Simulation summary

1. γ-aluminum hydride, uniaxially strained by +2% along [100]: SevenNet-0 (machine-learned potential) volume 9.9 Å³ per atom [expt.: unstrained AlH3 (Pnnm): volume 9.52 Å³/atom (293 K, diffraction)]
2. Ca2AuAs (calcium gold arsenide) (space group Fm-3m, No. 225), +3% biaxial strain parallel to (110), zero out-of-plane strain: DFT-PBEsol lowest optical phonon at the zone centre (negative if imaginary) 45.59 cm⁻¹
3. AuHO2 (space group Pa-3, No. 205): PET-OMat-S (machine-learned potential) volume 9.7 Å³ per atom
4. zinc-blende GaP (space group F-43m): GFN1-xTB (tight binding) volume 22.5 Å³ per atom [expt.: volume 20.24 Å³/atom (diffraction)]
5. GePd3Pt3Si2 (space group Amm2, No. 38): PET-OMat-S (machine-learned potential) volume 15.1 Å³ per atom
6. Cd4MnS5 (cadmium manganese sulfide) (space group R3m, No. 160), under biaxial strain of -3% in the (0001) plane: DFT (LDA) strain normal to the (0001) plane 3.003 %
7. ordered Cs0.5Rb0.5MgCl3 (space group P-6m2, No. 187), under biaxial strain of -3% in the (0001) plane: DFT-PBE energy relative to the unstrained cell 6.647 meV/atom, mean in-plane stress, positive in tension -1.194 GPa
8. C8Si7Ta (space group P3m1, No. 156): PET-OMAD-S (machine-learned potential) shear modulus (Hill average) 124.9 GPa, Young's modulus (Hill average) 312.8 GPa, elastic constant C11 434.0 GPa, elastic constant C12 104.9 GPa, elastic constant C13 81.72 GPa, elastic constant C33 487.5 GPa
9. LiAlO2 (space group P63/mmc): SevenNet-l3i5 (machine-learned potential) volume 10.0 Å³ per atom [expt.: LiAlO2 (P41212): volume 10.43 Å³/atom (345 K, diffraction)]
10. AuBiH4 (gold bismuth hydride) (space group Cmmm, No. 65), 2 GPa: optB88-vdW volume 12.8 Å³ per atom
11. ordered Cd0.4Zn0.6S0.8Se0.2 (space group R3m, No. 160), 1.5 GPa: DFT-HSE06 calculated band gap 2.41 eV
12. intermetallic Ti2PtCo (space group P4/mmm, No. 123): PET-OMat-S (machine-learned potential) volume 14.6 Å³ per atom
13. cubic tantalum nitride: DFT (LDA) density of states within about 0.2 eV of the Fermi level 0.401 states/eV per atom
14. Hf2NbTiO8 (hafnium niobium titanium oxide) (space group P-42m, No. 111), uniaxially strained by +0.8% along [001]: DFT-PBE calculated band gap 0.00 eV
15. cubic lead hafnate: DFT-PBEsol calculated band gap 2.30 eV [expt.: PbHfO3 (perovskite, Pbam): band gap 3.4 eV (optical measurement)]
16. CdCoO2 (cadmium cobalt oxide) (space group Pmc2_1, No. 26), alternating spin-up and spin-down (001) planes: PBE+U net magnetic moment 0.00 μB per atom
17. In3PAs2 (space group I-4m2): GFN1-xTB (tight binding) volume 27.5 Å³ per atom
18. ordered In0.75Ga0.25Se0.75S0.25 (space group P3m1, No. 156), 2 GPa: HSEsol calculated smallest direct gap 1.264 eV
19. NaNbCl6 (sodium hexachloroniobate), nanosheet, biaxial strain ε∥ = -3%: DFT-PBEsol electron affinity 5.27 eV
20. ordered W0.5Mo0.5N (space group P-3m1, No. 164): DFT (LDA) density of states within about 0.2 eV of the Fermi level 0.416 states/eV per atom, mean Fermi velocity 7.665 10⁵ m/s
21. AlTaO4 (aluminum tantalate) (space group I4_1md, No. 109), under biaxial strain of +1.5% in the (001) plane: HSE06@PBE calculated smallest direct gap 4.656 eV
22. CaO6PbSrTi (space group I-4, No. 82), under biaxial strain of -0.75% in the (001) plane: DFT-r2SCAN calculated band gap 2.30 eV
23. WS2 (tungsten disulfide) (space group P6_3/mmc, No. 194), under biaxial strain of +2.4% in the (0001) plane: DFT-HSE06 calculated band gap 1.24 eV [expt.: unstrained WS2 (2H, P63/mmc): band gap 1.35 eV]
24. 2H-silicon carbide (space group P6_3mc, No. 186), initialized in the wurtzite phase: rev-vdW-DF2 formation energy -0.25 eV per atom [expt.: SiC (phase not stated): formation enthalpy -65.3 kJ/mol (298 K, marked uncertain)]
25. B11 AgZr (space group P4/nmm, No. 129): DFT-r2SCAN lattice constant a 3.481 Å, lattice constant c 6.604 Å, density 8.262 g/cm³, mean distance to the nearest neighbour 2.908 Å [expt.: a = 3.468, c = 6.603 Å (diffraction)]
26. α-cesium chloride, under biaxial strain of +1.5% in the (110) plane: PET-OMAD-S+D3(BJ) (machine-learned potential) volume 32.2 Å³ per atom [expt.: unstrained CsCl (Pm-3m): volume 35.04 Å³/atom (diffraction)]
27. LaY4N5 (lanthanum yttrium nitride) (space group R-3m, No. 166), under biaxial strain of +2% in the (0001) plane: DFT-PBE strain normal to the (0001) plane -1.024 %
28. MoVN2 (molybdenum vanadium nitride) (space group P4/mmm, No. 123): PW91 (remark: doubtful) density of states within about 0.2 eV of the Fermi level 0.767 states/eV per atom
29. AlN (aluminum nitride) (space group P-6m2, No. 187): DFT-PBEsol energy relative to the wurtzite structure 760.2 meV/atom
30. ordered CuBr0.75Cl0.25 (space group Pm-3m, No. 221): DFT-r2SCAN mean electron effective mass 0.34 electron masses
31. LiMnSeTe (space group Cm), -3% uniaxial strain along [100]: DFT-PBEsol net magnetic moment 0.00 μB per atom
32. GeIn2O7Si (space group Cm, No. 8), under biaxial strain of -1% in the (001) plane: HSE06@PBE calculated band gap 4.20 eV